Simulation summary

Task: estimate the DFT (PBEsol) result for TaRuCoAl (No. 99).
Answer: density of states within about 0.2 eV of the Fermi level 0.571 states/eV per atom, mean Fermi velocity 3.277 10⁵ m/s, shear modulus (Hill average) 95.43 GPa, Young's modulus (Hill average) 250.9 GPa, elastic constant C11 328.8 GPa and elastic constant C12 188.5 GPa

Task: estimate the DFT (PBEsol) result for WMoRuB<sub>2</sub> (No. 65).
Answer: formation energy -0.32 eV/atom

Task: estimate the DFT (PBE) result for CdInGaO<sub>4</sub> (No. 74) ((100) biaxial strain, ε = -2.25%).
Answer: lattice constant a 6.429 Å, lattice constant b 6.352 Å, lattice constant c 8.847 Å, density 6.636 g/cm³, mean distance to the nearest neighbour 2.070 Å and shortest distance from Cd to its first shell of neighbours 2.179 Å

Task: estimate the DFT-LDA result for In2SbBi (P4mm) (+2.4% biaxial strain in the (110) plane) (remark: doubtful).
Answer: density of states within about 0.2 eV of the Fermi level 0.271 states/eV per atom and energy relative to the unstrained cell 6.047 meV/atom

Task: estimate the DFT (PBE) result for Ga<sub>2</sub>Al<sub>3</sub>P<sub>3</sub>As<sub>2</sub> (No. 160) ((0001) biaxial strain, ε = -1.5%).
Answer: calculated smallest direct gap 1.323 eV

Q: What does PBE+D3(BJ) give for InGaS<sub>2</sub> (No. 187) (uniaxial strain ε = +1.5% along [0001])?
A: The volume is 24.1 Å³/atom.

Q: What does DFT (PBE) give for Cs<sub>3</sub>CuF<sub>5</sub> (No. 127)?
A: The volume is 23.8 Å³/atom.

Q: What does PBE+U give for EuPdPb (No. 62)?
A: The net magnetic moment is 2.38 μB/atom.
Measurements on it find a saturation moment per atom of 2.133 μB (powder, in a saturating field, 3 K, vibrating sample magnetometry at 80 kOe).

Q: What does revPBE give for Ge<sub>5</sub>SiN<sub>8</sub> (No. 216)?
A: The volume is 10.0 Å³/atom.

Task: estimate the r2SCAN meta-GGA result for Pd<sub>2</sub>AuLi (No. 225).
Answer: volume 15.3 Å³/atom

Q: What does r2SCAN meta-GGA give for Mo<sub>2</sub>Ru<sub>2</sub>CP<sub>3</sub> (No. 156)?
A: The density is 7.854 g/cm³, the mean distance to the nearest neighbour is 2.335 Å, the lattice constant a is 3.218 Å, the lattice constant c is 11.77 Å and the mean distance from the P site to its first shell of neighbours is 2.370 Å.

Task: estimate the DFT (PBEsol) result for Co<sub>2</sub>Ag<sub>3</sub>Cu (No. 10) (3 GPa).
Answer: lattice constant a 4.720 Å, lattice constant b 2.639 Å, lattice constant c 6.564 Å, density 10.27 g/cm³, mean distance to the nearest neighbour 2.567 Å and shortest distance from Co to its first shell of neighbours 2.455 Å